DFT results

compound & symmetry & case & method & remark & highest Γ-point phonon frequency [1/cm] & expt. \\
\hline
SnSi₂Ge₃ & I4̄m2 & (001) in-plane biaxial strain of -0.75% & GFN1-xTB (tight binding) & without LO-TO splitting & 346 & - \\
Co₃PbN & Pm3̄m & - & PET-OMat-S (machine-learned potential) & without LO-TO splitting & 470 & - \\
ordered MgS₀.₅Se₀.₅ & Pmn2₁ & - & PBE & without LO-TO splitting & 333 & - \\
t-ZrO₂ & - & +1% axial strain along [110] at fixed cross-section & PET-OMat-S (machine-learned potential) & without LO-TO splitting & 610 & unstrained ZrO2 (tetragonal, P42/nmc): highest zone-centre phonon 648 cm⁻¹ (powder, Raman spectroscopy) \\
MnZnC₂O₆ & R3̄ & - & MACE-MPA-0 (machine-learned potential) & without LO-TO splitting & 1354 & - \\
wurtzite GaAs & - & - & GFN1-xTB (tight binding) & without LO-TO splitting & 216 & GaAs (P63mc): highest zone-centre phonon 267 cm⁻¹ (nanostructure, Raman scattering at room temperature) \\
PtNi₃GeSi₃ & Pm & - & SevenNet-l3i5 (machine-learned potential) & without LO-TO splitting & 387 & - \\
ordered Sn₀.₂₅Si₀.₇₅ & P3m1 & uniaxial [11̄00] strain of +1.2% & r²SCAN & without LO-TO splitting & 466 & - \\